{"formula": "orthorhombic GeSi", "sg": "Pmma, #51", "case": "+1% biaxial strain in the (001) plane", "xc": "PBEsol", "calculated energy band gap [eV]": 0.33, "experiment": "Si0.5Ge0.5 (alloy, amorphous): optical gap 1.43 eV (film, hydrogenated a-Si,Ge:H, about 50 at.% Ge, magnetron sputtered, Tauc plot)"}
{"formula": "Fe7O8", "sg": "R-3m", "xc": "LDA", "calculated energy band gap [eV]": 0.00}
{"formula": "CdHgSTe", "sg": "P4/mmm", "case": "on the lattice of PbHgSTe", "xc": "PBE", "calculated energy band gap [eV]": 0.00}
{"formula": "ZrRu2", "sg": "P63/mmc", "xc": "PBE", "calculated energy band gap [eV]": 0.00, "experiment": "band gap 0 eV (C14, a metal, no gap)"}
{"formula": "Li2TaNbO6", "sg": "C2", "case": "+0.5% uniaxial strain along [010]", "xc": "r2SCAN", "calculated energy band gap [eV]": 4.19}
{"formula": "spinel CdCr2O4", "sg": "Fd-3m", "case": "spins ferromagnetic", "xc": "HSE06", "calculated energy band gap [eV]": 3.81}
{"formula": "defect chalcopyrite CdGa₂Se₄", "sg": "I4̄, #82", "case": "+2% biaxial strain in the (110) plane, other dimensions held", "xc": "r2SCAN", "calculated energy band gap [eV]": 1.78, "experiment": "unstrained CdGa2Se4 (I-4): band gap 2.43 eV (single crystal, photoelectric measurements)"}
{"formula": "trigonal Ge₂Lu₂O₅", "sg": "P3̄m1, #164", "xc": "PBEsol", "calculated energy band gap [eV]": 0.63}
{"formula": "tetragonal Ag₂GeMgTe₄", "sg": "I4̄, #82", "xc": "PBEsol", "calculated energy band gap [eV]": 0.22}
{"formula": "monoclinic LaLuO₃", "sg": "P2₁/m, #11", "xc": "PBEsol+D3(BJ)", "calculated energy band gap [eV]": 3.84, "experiment": "LaLuO3 (Pnma): optical gap 5.6 eV (at an unstated temperature, on a single crystal)"}
{"formula": "defect chalcopyrite Ga₂Se₄Zn", "case": "+1% biaxial strain in the (001) plane", "xc": "PBE", "calculated energy band gap [eV]": 1.57, "experiment": "unstrained Ga2Se4Zn (defect chalcopyrite, I-4): band gap 2.2 eV (298 K, approximate)"}
{"formula": "trigonal HfS₄Zr", "sg": "P3̄m1, #164", "case": "-2.4% uniaxial strain along [1-100]", "xc": "HSE06@PBE", "calculated energy band gap [eV]": 1.55}